Within PET-OMat-S (machine-learned potential), MgSn2O3 (P3m1) (remark: doubtful: it relaxed to a cell whose proportions differ from the given one's by over 8%) is found to have a volume of 18 Å³ per atom. MgPbSeTe (P3m1, #156) (at p = 4.5 GPa) was studied in DFT-LDA, where its hole mass (harmonic mean over directions) equals 0.332 m_e. Within DFT-LDA, AlGaN₂ (R3̄m, #166) ((0001)-plane biaxial strain: +2%) is found to have an energy relative to the unstrained cell of 13.75 meV/atom and a mean in-plane stress, positive in tension of 12.79 GPa. Within DFT (PBEsol), GeSi₄ (R3m, #160) ((0001)-plane biaxial strain: -0.75%) is found to have a hole mass (harmonic mean over directions) of 0.193 m_e, an energy relative to the unstrained cell of 1.628 meV/atom and a mean in-plane stress, positive in tension of -1.640 GPa. rock-salt TiN (Fm-3m) was studied in DFT (PBEsol), where its density of states within about 0.2 eV of the Fermi level equals 0.403 states/eV per atom and its mean Fermi velocity equals 7.319 10⁵ m/s. Within DFT (PBEsol), Cd₅S₄Se (Imm2, #44) (under uniaxial strain of +1.2% in the [001] direction) is found to have a longest distance from Se to its first shell of neighbours of 2.629 Å and a mean transverse strain of -0.507 %. Within rev-vdW-DF2, CuCoO₄ (Amm2, #38) is found to have a lattice constant a of 3.847 Å, a lattice constant b of 2.831 Å, a lattice constant c of 10.05 Å, a density of 5.659 g/cm³ and a mean distance to the nearest neighbour of 1.889 Å. MgFe3Se4 (P-4m2) (spins ferromagnetic) was studied in PW91 (remark: doubtful: it includes the strain energy of another functional's geometry), where its formation energy equals -0.3 eV per atom. Al₂FeLa₃O₉ (P4/mmm, #123) (under uniaxial strain of -2% in the [001] direction) was studied in DFT (PBEsol), where its magnetic moment equals 0.2 μB per atom. Within HSE03, GeSi₂O₆ (C222, #21) (at p = 4 GPa) is found to have a calculated band gap of 6.1 eV. SnCSi₂O₈ (Pm, #6) was studied in MACE-MPA-0 (machine-learned potential), where its lowest optical phonon at the zone centre (negative if imaginary) equals -545.1 cm⁻¹. CdMgSSe (P3m1, #156) (under uniaxial strain of +2.4% in the [112̄0] direction) was studied in PBE0@PBE, where its calculated smallest direct gap equals 3.285 eV. Zn₂SeTe (P3m1, #156) was studied in vdW-DF-C09, where its hole mass (harmonic mean over directions) equals 0.238 m_e, its shear modulus (Hill average) equals 22.97 GPa, its Young's modulus (Hill average) equals 61.61 GPa, its elastic constant C11 equals 94.38 GPa and its elastic constant C12 equals 52.35 GPa. Within DFT (PBEsol), chalcopyrite MgSiP₂ (under uniaxial strain of +1.6% in the [001] direction) is found to have a lattice constant a of 5.701 Å, a lattice constant c of 10.24 Å, a density of 2.282 g/cm³, a mean distance to the nearest neighbour of 2.324 Å, a shortest distance from P to its first shell of neighbours of 2.252 Å and a longest distance from P to its first shell of neighbours of 2.252 Å. In experiments on unstrained MgSiP2 (chalcopyrite, I-42d), a = 5.718 Å (298 K) and the density is 2.29 g/cm³ (from lattice constants). hcp Sc (P63/mmc) was studied in DFT (PBEsol), where its lowest optical phonon at the zone centre (negative if imaginary) equals 135.6 cm⁻¹. Within GW (G0W0@PBE), cubic TiCaO₃ (+2% (001) biaxial strain, out-of-plane dimension fixed) is found to have a calculated smallest direct gap of 3.645 eV. When unstrained TiCaO3 (orthorhombic perovskite, Pnma) is measured, the smallest direct gap is 3.5 eV (Gamma-Gamma, approximate). W₂AlAgO₈ (C2/c, #15) was studied in DFT (PBEsol), where its mean distance from the Ag site to its 6 nearest neighbours equals 2.345 Å. AgCo₄ (C2, #5) was studied in DFT (PBEsol), where its volume equals 12 Å³ per atom. SnGe (F4̄3m, #216) (at p = 4 GPa) was studied in DFT (PBEsol) (remark: without LO-TO splitting), where its highest zone-center phonon equals 250 cm⁻¹. Within MACE-MPA-0 (machine-learned potential), NiSi2 (Fm-3m) (+1.2% biaxial strain in the (001) plane) is found to have a volume of 14 Å³ per atom. In experiments on unstrained NiSi2 (Fm-3m), the volume is 13.17 Å³/atom (diffraction). SbVP2Br2 (P-6m2) was studied in PBE+D3(BJ), where its volume equals 23 Å³ per atom. Within PW91, InScSe₃ (Cm, #8) is found to have a calculated smallest direct gap of 0.541 eV. Ti (Fm3̄m, #225) was studied in LAK, where its density of states within about 0.4 eV of the Fermi level equals 1.451 states/eV per atom. ferroelectric LiNbO3 (R3c) was studied in HSE06@PBE, where its calculated smallest direct gap equals 5.484 eV. When it is measured, the smallest direct gap is 3.8 eV (single crystal, optical absorption). CdSn2ZnO4 (P4/nmm) was studied in PBE+D3(BJ), where its hole mass (harmonic mean over directions) equals 0.662 m_e. GaMn (Pm3̄m, #221) was studied in r2SCAN meta-GGA (remark: not the ground state), where its magnetic moment equals 0.0 μB per atom. In₃Lu (Pm3̄m, #221) (in the unit cell of LaIn₃) was studied in MACE-MPA-0 (machine-learned potential), where its bulk modulus equals 25 GPa. HfSSe (Pm, #6) ((001)-plane biaxial strain: -1%) was studied in MACE-MPA-0+D3(BJ) (machine-learned potential), where its volume equals 22 Å³ per atom. CuCd (Pm-3m) (+0.5% biaxial strain in the (001) plane) was studied in LAK, where its density of states within about 0.2 eV of the Fermi level equals 0.262 states/eV per atom, its mean Fermi velocity equals 14.36 10⁵ m/s, its energy relative to the unstrained cell equals 0.319 meV/atom and its mean in-plane stress, positive in tension equals 0.772 GPa. Within HSE06@PBE, PbSnSTe (R3m, #160) (at p = 6 GPa) (remark: doubtful: the step to a band edge, which was taken from another method's bands, may not hold here) is found to have a calculated band gap of 0.0 eV. Co2Ni2Cu (R3m) (+0.75% biaxial strain in the (0001) plane) was studied in DFT-LDA, where its calculated band gap equals 0.0 eV. Within revTPSS, rutile GeO2 (P42/mnm) (-2% biaxial strain in the (001) plane) is found to have an energy relative to the unstrained cell of 16.56 meV/atom and a mean in-plane stress, positive in tension of -8.592 GPa.